{"formula": "TiY3N4", "sg": "#6", "xc": "HSE06", "electronic density of states near the Fermi level (within about 0.2 eV) [states/eV per atom]": 0.218, "arithmetic mean of the Voigt and Reuss shear moduli [GPa]": 53.21, "Hill-averaged Young's modulus [GPa]": 141.7, "Poisson's ratio from the Hill-averaged bulk and shear moduli": 0.332, "longitudinal wave velocity of the polycrystalline aggregate [km/s]": 6.542, "transverse wave speed c_T in a polycrystalline solid [km/s]": 3.284}
{"formula": "RbNaLi2Se2", "sg": "P4mm", "xc": "HSE06", "theoretical bandgap energy [eV]": 2.91}
{"formula": "Ag2B", "sg": "#58", "case": "lattice parameters set to Pd2B values", "xc": "PET-MAD-S 1.6 (machine-learned potential)", "highest zone-center phonon frequency of the computed cell [1/cm]": 648.9}
{"formula": "GaAlSb2", "sg": "#25", "xc": "PBEsol", "bulk modulus B [GPa]": 53}
{"formula": "NbIr", "sg": "P4/mmm", "case": "-1.5% uniaxial strain along [100]", "xc": "r2SCAN", "electronic density of states near the Fermi level (within about 0.2 eV) [states/eV per atom]": 0.780, "mean carrier speed at the Fermi energy [10⁵ m/s]": 6.454, "energy difference ΔE with respect to the unstrained lattice [meV per atom]": 4.633, "uniaxial stress σ (positive in tension) [GPa]": -6.075}
{"formula": "Al4NP2Sb", "sg": "#156", "xc": "MS-PBEl", "V/N [Å³/atom]": 20.0}
{"formula": "Sn2Se3Te", "sg": "#156", "xc": "rVV10", "lowest Γ-point phonon frequency excluding acoustic modes (imaginary reported as negative) [1/cm]": 22.50}
{"formula": "MoTa2W3", "sg": "#10", "xc": "PBEsol", "ΔE_f [eV per atom]": -0.09}
{"formula": "KIrS2", "sg": "#160", "xc": "PET-OMAD-S+D3(BJ) (machine-learned potential)", "elastic stiffness constant C44 [GPa]": 38.68, "Poisson's ratio from the Hill-averaged bulk and shear moduli": 0.283, "longitudinal wave velocity of the polycrystalline aggregate [km/s]": 4.626, "transverse wave speed c_T in a polycrystalline solid [km/s]": 2.545, "Debye temperature from elastic wave velocities [K]": 316.9}
{"formula": "palladium monosilicide", "sg": "#63", "xc": "r2SCAN", "electronic density of states near the Fermi level (within about 0.2 eV) [states/eV per atom]": 0.278, "mean carrier speed at the Fermi energy [10⁵ m/s]": 5.708, "isotropically averaged Drude plasma energy [eV]": 4.238, "direction-averaged ρλ [10⁻¹⁶ Ω m²]": 19.25}
{"formula": "SrNi2In3", "sg": "P6/mmm", "xc": "MS0", "ΔE_f [eV per atom]": -0.24}
{"formula": "Sc2InN3", "sg": "#71", "case": "+1% uniaxial deformation along [100]", "xc": "PET-OMAD-S (machine-learned potential)", "V/N [Å³/atom]": 11.7}
{"formula": "CdMg3STe3", "sg": "#160", "xc": "PET-MAD-S 1.6 (machine-learned potential)", "bulk modulus B [GPa]": 41}
{"formula": "Na2AgAsS4", "sg": "#82", "xc": "MACE-MPA-0 (machine-learned potential)", "ΔE_f [eV per atom]": -0.54}
{"formula": "Sc4GaN5", "sg": "#166", "xc": "vdW-DF", "remark": "doubtful: it includes the strain energy of another functional's geometry", "ΔE_f [eV per atom]": -1.77}
{"formula": "Pd3FeAg2", "sg": "P4/mmm", "xc": "BLYP", "magnetic moment [μB/atom]": 0.63}
{"formula": "TlClBr2", "sg": "#1", "xc": "LDA", "directionally averaged hole effective mass (harmonic mean) [m_0]": 1.804}
{"formula": "RbAuICl", "sg": "#160", "xc": "optPBE-vdW", "remark": "doubtful: it relaxed to a cell whose proportions differ from the given one's by over 8%; without LO-TO splitting", "highest phonon wavenumber at q = 0 (without LO–TO splitting) [1/cm]": 290}
{"formula": "CaSi3Ge", "sg": "#42", "xc": "mBEEF", "electronic density of states near the Fermi level (within about 0.2 eV) [states/eV per atom]": 0.314}
{"formula": "cubic perovskite BaFeO3", "xc": "r2SCAN+rVV10", "V/N [Å³/atom]": 12.1, "experiment": "BaFeO3 (R3m): volume 13.08 Å³/atom (293 K, diffraction)"}
{"formula": "Zr5Zn", "sg": "P-62m", "xc": "r2SCAN", "lattice parameter a [Å]": 5.450, "c lattice constant [Å]": 5.095, "mass per unit volume [g/cc]": 6.608, "mean NN distance [Å]": 3.054, "shortest Zr nearest-neighbour distance [Å]": 2.986, "longest Zr bond length in the first coordination shell [Å]": 3.230}
{"formula": "Sc2AlN3", "sg": "#139", "xc": "PBEsol", "V/N [Å³/atom]": 10.3}
{"formula": "Cu6ZnAl", "sg": "#187", "xc": "PBEsol", "ΔE_f [eV per atom]": -0.14}
{"formula": "MgZnIn4O8", "sg": "#160", "xc": "PBEsol", "electron effective mass m* [m_0]": 0.19}